DFT results

[PET-MAD-S 1.6+D3(BJ) (machine-learned potential)] AuAgCl6 [P312, no. 149], under an applied pressure of 1.5 GPa: V/N = 22.3 Å³ per atom
[DFT-HSE06] LaMg5 [F-43m]: calculated E_gap = 0.00 eV
[SCAN+rVV10] SnPb3S2SeTe [I4mm, no. 107] (remark: doubtful: the gap is so narrow that the bands may be crossed or inverted): calculated E_gap = 0.10 eV
[SG4] Zn4SeTe2S [Cm, no. 8], uniaxial [001] strain of +1.6%: direction-averaged hole mass mh (harmonic mean) = 0.252 m0, total energy per atom referenced to zero strain = 1.220 meV/atom, uniaxial stress (tension positive) = 1.095 GPa
[r2SCAN+D3(BJ)] C7H4Br2O [P2_1/m, no. 11]: V/N = 12.7 Å³ per atom; vs observed: volume = 12.96 Å³/atom (123 K, diffraction)
[OFR2] ordered Hf0.5Zr0.5Cr2 [P-3m1, no. 164] (remark: doubtful: it includes the strain energy of another functional's geometry): ΔHf = 0.00 eV atom⁻¹
[vdW-DF2] InAl5PSb5 [P3m1, no. 156]: bulk modulus B = 41 GPa
[DFT-r2SCAN] CdInAsTe [R3m, no. 160]: elastic stiffness coefficient c44 = 17.01 GPa, VRH Poisson's ratio = 0.314, longitudinal acoustic velocity (polycrystalline average) = 3.636 km/s, vt (polycrystal) = 1.893 km/s, elastic-constant Debye temperature TD = 199.3 K